Task: estimate the r²SCAN result for Mo6GaSb (Pm-3).
Answer: average DOS within approximately ±0.2 eV of the Fermi level 0.486 states/eV per atom

Q: What does HSE give for Ba6InGaO10 (I-42m)?
A: The average volume per atom is 17.7 Å³ per atom.

Task: estimate the r²SCAN result for Li2BaTiO4 (I-42m) (+0.75% uniaxial strain along [001]).
Answer: mean lateral strain ε_lat -0.180 %

Experimentally, MgZn2O3 (alloy, P63mc) has a band gap of 3.99 eV (film, optical transmission).
Q: What does r2SCAN+D3(BJ)-ATM give for MgZn2O3 (Imm2)?
A: The theoretical bandgap energy is 2.00 eV.

Q: What does SCAN give for RbTaSe2 (P-6m2)?
A: The orientationally averaged effective hole mass (harmonic average) is 0.581 m_e.

Task: estimate the PBEsol+SOC result for Be2SiGeP3Sb (P1).
Answer: maximum zone-centre vibrational frequency of the computational cell 596.8 1/cm and ΔH_mix relative to Be2Ge2P3Sb (C2) and Be2Si2P3Sb (C2) 0.314 meV per atom

Task: estimate the optB86b-vdW result for Rh2PdZn3 (P4/mmm).
Answer: average DOS within approximately ±0.2 eV of the Fermi level 0.420 states/eV per atom

Task: estimate the PET-OMat-S+D3(BJ) (machine-learned potential) result for vanadyl arsenate (P4/nmm).
Answer: G_VRH 34.66 GPa, modulus of elasticity (Hill average) 87.14 GPa, single-crystal elastic constant C11 213.3 GPa, single-crystal elastic constant C12 71.81 GPa, single-crystal elastic constant C13 29.86 GPa and single-crystal elastic constant C33 39.40 GPa

Q: What does DFT-LDA give for cobalt(II) oxide (Cmc21)?
A: The magnetization M is 0.00 μB per atom.

Q: What does HSE give for W3ZrTi2N6 (P4/mmm)?
A: The theoretical bandgap energy is 0.00 eV.

Task: estimate the GGA-PBEsol result for Ag4Ge2S4TeSe (Cm) (remark: doubtful).
Answer: orientationally averaged effective hole mass (harmonic average) 0.157 m_e

Q: What does rVV10 give for LiSe8 (P-1)?
A: The incompressibility is 20 GPa.

Task: estimate the r²SCAN result for CdHgZn2Te4 (I-4).
Answer: formation energy -0.47 eV atom⁻¹

Task: estimate the HISS result for VPt (Cmmm).
Answer: lowest zone-centre optic mode frequency (negative when imaginary) 16.48 1/cm

Task: estimate the PET-MAD-S 1.6 (machine-learned potential) result for BaCdIn3 (I-4m2) (+2% uniaxial strain along [100], other dimensions held).
Answer: E_strained − E_unstrained 2.176 meV per atom and applied uniaxial stress (σ > 0 for tension) 1.217 GPa

Task: estimate the HISS result for CsMg4PAs2 (P4/mmm) (at 4.5 GPa) (remark: without LO-TO splitting).
Answer: ω_max(Γ) 352 1/cm